DFT results

rev-vdW-DF2 run on Ge2Bi2S2Te3 (R3m, #160) finished: E_form = -0.2 eV atom⁻¹
r²SCAN run on TiWO4 (I4_1md, #109) finished: calculated bandgap = 0.0 eV
TM run on Mg6MnAs2 (P-62m), +1.5% uniaxial strain along [0001] finished: average volume per atom = 20 A^3/atom
LDA run on GaCd3Sr4 (Pmm2, #25) finished: mean density of states in a window of roughly ±0.2 eV centred on EF = 0.861 states/eV per atom
PBEsol+SOC run on Au7CoSi2 (I4/mmm, #139) finished: maximum local spin moment = 1.894 μ_B, magnitude of the largest atomic orbital magnetic moment = 0.143 μ_B
PBEsol run on CsRbO2 (C2), C2 order with 62% unlike pairs finished: directionally averaged hole effective mass (harmonic mean) = 4.658 m₀, total-energy difference E − E(ordered C2/c) = 1.511 meV atom⁻¹
LC-ωPBE run on Cd4SSe2Te (Amm2, #38) finished: calculated bandgap = 5.6 eV
r²SCAN run on MnTaSc2 (Imm2, #44) finished: E_form = 0.1 eV atom⁻¹
r²SCAN run on HgZnCd4Se5Te (Cm, #8), -3% [001] uniaxial strain finished: average volume per atom = 29 A^3/atom
PBEsol run on PrCsS2 (R-3m, #166) (remark: doubtful) finished: mean density of states in a window of roughly ±0.2 eV centred on EF = 1.615 states/eV per atom
r²SCAN run on Al2Sr3O6 (I4/mmm, #139), (100)-plane biaxial strain: -2.4% finished: average volume per atom = 13 A^3/atom
PET-OMat-S (machine-learned potential) run on YIr2Si2 (P4/nmm), -2.4% uniaxial strain along [001] finished: average volume per atom = 17 A^3/atom [lab value: unstrained YIr2Si2 (P4/nmm): volume = 16.12 Å³/atom (293 K, diffraction)]
MACE-MPA-0 (machine-learned potential) run on Bi2Ga2Ca (P6_3/mmc, #194) finished: average volume per atom = 31 A^3/atom
r²SCAN run on PdZn6Co (P4/mmm, #123), under 5 GPa finished: calculated bandgap = 0.0 eV
r²SCAN run on Ni2PtRh2Fe3 (Cm, #8) finished: E_form = -0.1 eV atom⁻¹
SevenNet-0 (machine-learned potential) run on Al2Cu3Co2Nb (P3m1, #156) finished: elastic constant C44 = 37.58 GPa, Voigt-Reuss-Hill Poisson ratio ν_VRH = 0.403, longitudinal wave velocity of the polycrystalline aggregate = 5.378 km/s, shear sound speed (polycrystalline) = 2.171 km/s, elastic Debye temperature θD = 308.5 K
LDA run on NbS (P-6m2, #187), +2% equibiaxial strain in (10-10), other strain components zero finished: mean density of states in a window of roughly ±0.2 eV centred on EF = 0.672 states/eV per atom, mean Fermi velocity ⟨vF⟩ = 5.387 10⁵ m/s
PBEsol run on CdBaS2O8 (R-3, #148) finished: average volume per atom = 13 A^3/atom
r²SCAN run on Ga6AsBi5 (R3, #146), cell parameters taken from Ga6AsSb5 finished: calculated bandgap = 0.0 eV
MACE-MPA-0 (machine-learned potential) run on Sn6Se5S (P-62m) finished: Voigt–Reuss–Hill shear modulus = 18.92 GPa, VRH-averaged elastic modulus E = 49.76 GPa, elastic constant C11 = 57.27 GPa, elastic constant C12 = 31.72 GPa, elastic constant C13 = 37.45 GPa, elastic constant C33 = 85.87 GPa
Stillinger-Weber (force field) run on Hg3Zn5S6Se2 (P3m1) finished: elastic constant C44 = 24.46 GPa, Voigt-Reuss-Hill Poisson ratio ν_VRH = 0.349, longitudinal wave velocity of the polycrystalline aggregate = 4.379 km/s, shear sound speed (polycrystalline) = 2.111 km/s, elastic Debye temperature θD = 250.8 K
LDA run on gamma′-Co3Al, +3% equibiaxial strain in (001), other strain components zero finished: net magnetic moment μ = 0.9 μB per atom
MACE-MPA-0 (machine-learned potential) run on Hf5Ga2C3 (R-3m), +1.6% biaxial strain in the (10-10) plane finished: average volume per atom = 16 A^3/atom
MACE-MPA-0 (machine-learned potential) run on LaCsTe2 (P6_3/mmc, #194) finished: compression modulus = 27 GPa